trigonal Cu2P2Th (P-3m1) by HSE06 -> calculated smallest direct gap 0.96 eV, calculated band gap with SOC 0.32 eV
cubic Bi3Ga5O12 (Ia-3d) by HSE06 -> calculated smallest direct gap 4.59 eV
rhombohedral GaLaO6SrTi (R3) by HSE06 -> calculated smallest direct gap 4.97 eV, calculated band gap with SOC 4.96 eV
rhombohedral AlAs3Ga3Sb (R3m) by HSE06 -> calculated smallest direct gap 0.99 eV, density ρ 4.95 g/cc
hexagonal Ag2HfO9Si3 (P63/m) by HSE06 -> calculated smallest direct gap 4.31 eV, calculated band gap with SOC 4.16 eV, density ρ 5.27 g/cc, energy relative to competing phases 29 meV per atom
triclinic Cl5Ga7Te8 (P1) by HSE06 -> calculated smallest direct gap 1.38 eV, calculated band gap with SOC 1.27 eV
monoclinic As3Cd2PSi2 (C2) by B3LYP -> calculated smallest direct gap 1.62 eV, density ρ 4.59 g/cc, energy relative to competing phases 4 meV per atom
Ac2Be2O5 (C2/c) by HSE06 -> calculated smallest direct gap 5.82 eV, calculated band gap with SOC 5.79 eV
trigonal Ge3O8Si (P3221) by HSE06 -> calculated smallest direct gap 5.88 eV
orthorhombic manganese silicon nitride (Pna21) by HSE06 -> calculated smallest direct gap 4.35 eV, density ρ 4.27 g/cc, energy relative to competing phases -139 meV per atom [expt.: density 4.22 g/cm³ (β-NaFeO2 type, directly measured, not X-ray)]
monoclinic BiNa3O4 (P2/c) by HSE06 -> calculated smallest direct gap 2.75 eV, calculated band gap with SOC 2.64 eV [expt.: band gap 2.61 eV (monoclinic, powder)]
monoclinic BNaO8Si3 (P21) by HSE06 -> calculated smallest direct gap 7.46 eV